DFT results

GFN1-xTB (tight binding) gives ZrGeSi4N8 (Pm) (remark: doubtful: the cell is unstable against strain in DFT) a VRH shear modulus G of 48.81 GPa, a Young's modulus (Voigt–Reuss–Hill average) of 129.7 GPa, a Poisson's ratio ν_H in the Hill approximation of 0.329, a longitudinal sound velocity v_l (polycrystalline) of 7.051 km s⁻¹, a speed of sound (shear waves, polycrystal) of 3.562 km s⁻¹ and a θ_D from the mean sound velocity of 519.7 K.
MACE-MPA-0 (machine-learned potential) gives intermetallic Zr4CoAg (I422) a VRH shear modulus G of 16.93 GPa, a Young's modulus (Voigt–Reuss–Hill average) of 48.38 GPa, a C11 of 131.6 GPa, a C12 of 116.0 GPa, a C13 of 88.43 GPa and a C33 of 164.4 GPa.
MACE-MPA-0 (machine-learned potential) gives HfWCSn (R3m) a VRH shear modulus G of 63.35 GPa, a Young's modulus (Voigt–Reuss–Hill average) of 166.8 GPa, a C11 of 253.9 GPa, a C12 of 120.9 GPa, a C13 of 90.47 GPa and a C33 of 254.7 GPa.
r²SCAN gives wurtzite AlN (P63mc) a VRH shear modulus G of 133.7 GPa, a Young's modulus (Voigt–Reuss–Hill average) of 331.5 GPa, a C11 of 411.8 GPa, a C12 of 139.5 GPa and a C13 of 105.8 GPa. As measured, it has a shear modulus of 130 GPa, a Young's modulus of 310 GPa (ceramic, 99.8% pure), a C11 of 411 GPa (wurtzite, single crystal, Brillouin scattering), a C12 of 148.5 GPa (single crystal, ultrasonic pulse-echo) and a C13 of 101 GPa (wurtzite).
PET-OMAD-S (machine-learned potential) predicts that HInO2 (Pmn2_1) has a VRH shear modulus G of 67.11 GPa, a Young's modulus (Voigt–Reuss–Hill average) of 171.8 GPa, a Poisson's ratio ν_H in the Hill approximation of 0.280, a longitudinal sound velocity v_l (polycrystalline) of 5.962 km s⁻¹, a speed of sound (shear waves, polycrystal) of 3.297 km s⁻¹ and a θ_D from the mean sound velocity of 508.6 K.
PET-MAD-S 1.6 (machine-learned potential) predicts that B2 AuZn has a VRH shear modulus G of 19.78 GPa, a Young's modulus (Voigt–Reuss–Hill average) of 55.68 GPa, a C11 of 105.9 GPa, a C12 of 97.73 GPa, a C44 of 48.07 GPa and a Poisson's ratio ν_H in the Hill approximation of 0.408. As measured, it has a C11 of 147.4 GPa (single crystal, experiment), a C12 of 126.3 GPa (single crystal, ultrasonic pulse echo) and a C44 of 66.6 GPa (single crystal, 0 K, resonant ultrasound spectroscopy).
PET-OMat-S (machine-learned potential) gives SnGe6Pb (P3m1) a VRH shear modulus G of 16.21 GPa, a Young's modulus (Voigt–Reuss–Hill average) of 43.48 GPa, a C11 of 71.89 GPa, a C12 of 24.21 GPa, a C13 of 36.39 GPa and a C33 of 73.66 GPa.
PET-OMat-S (machine-learned potential) predicts that intermetallic FePd (R-3m) has a VRH shear modulus G of 62.05 GPa, a Young's modulus (Voigt–Reuss–Hill average) of 164.7 GPa, a relative energy vs. the P3m1 polymorph of -8.77 meV/atom, a Poisson's ratio ν_H in the Hill approximation of 0.327, a longitudinal sound velocity v_l (polycrystalline) of 4.984 km s⁻¹ and a speed of sound (shear waves, polycrystal) of 2.529 km s⁻¹.
CHGNet 0.3.0 (machine-learned potential) predicts that rutile SnO2 (P4_2/mnm) has a VRH shear modulus G of 55.27 GPa, a Young's modulus (Voigt–Reuss–Hill average) of 147.4 GPa, a C11 of 171.4 GPa, a C12 of 132.0 GPa, a C13 of 112.3 GPa and a C33 of 296.0 GPa. In experiments on SnO2 (P42/mnm), the shear modulus is 101.67 GPa (rutile, 298 K, Hill average from single-crystal constants, ultrasonic pulse), the Young's modulus is 263 GPa (298 K), the C11 is 261.7 GPa (single crystal), the C12 is 177 GPa (single crystal, ultrasonic pulse superposition), the C13 is 155.5 GPa (cassiterite (rutile structure), 298 K) and the C33 is 449.6 GPa (single crystal).
MACE-MPA-0 (machine-learned potential) predicts that TiMoN2 (titanium molybdenum nitride) (R-3m) has a VRH shear modulus G of 114.0 GPa, a Young's modulus (Voigt–Reuss–Hill average) of 301.0 GPa, a C11 of 445.1 GPa, a C12 of 195.3 GPa, a C13 of 206.8 GPa and a C33 of 398.3 GPa.
MACE-MPA-0 (machine-learned potential) predicts that TaAlN2 (tantalum aluminum nitride) (P-3m1) has a VRH shear modulus G of 151.1 GPa, a Young's modulus (Voigt–Reuss–Hill average) of 381.3 GPa, a C11 of 534.0 GPa, a C12 of 172.1 GPa, a C13 of 101.0 GPa and a C33 of 585.4 GPa.
PET-MAD-S 1.6+D3(BJ) (machine-learned potential) gives Ca4CBr4 (I4/mmm) a VRH shear modulus G of 26.96 GPa, a Young's modulus (Voigt–Reuss–Hill average) of 67.79 GPa, a C11 of 85.60 GPa, a C12 of 21.74 GPa, a C13 of 36.36 GPa and a C33 of 60.04 GPa.
PBEsol gives B2 AlPd (Pm-3m) a VRH shear modulus G of 55.85 GPa, a Young's modulus (Voigt–Reuss–Hill average) of 151.1 GPa, a C11 of 208.1 GPa, a C12 of 152.4 GPa, a C44 of 88.72 GPa and a Poisson's ratio ν_H in the Hill approximation of 0.353.
PET-OMat-S (machine-learned potential) predicts that intermetallic CrFePtNi (P4mm) has a VRH shear modulus G of 103.1 GPa, a Young's modulus (Voigt–Reuss–Hill average) of 261.8 GPa, a C11 of 363.6 GPa, a C12 of 41.47 GPa, a C13 of 144.2 GPa and a C33 of 319.9 GPa.
PBE predicts that ordered Sc0.5Ga0.5N (P4/mmm) has a VRH shear modulus G of 130.2 GPa, a Young's modulus (Voigt–Reuss–Hill average) of 317.9 GPa, a C11 of 396.7 GPa, a C12 of 52.99 GPa, a C13 of 125.6 GPa and a C33 of 305.9 GPa.
MACE-MPA-0+D3(BJ) (machine-learned potential) predicts that VSnS4 (vanadium tin sulfide) (P3m1) has a VRH shear modulus G of 17.95 GPa, a Young's modulus (Voigt–Reuss–Hill average) of 47.55 GPa, a C11 of 121.0 GPa, a C12 of 39.17 GPa, a C13 of 13.19 GPa and a C33 of 63.33 GPa.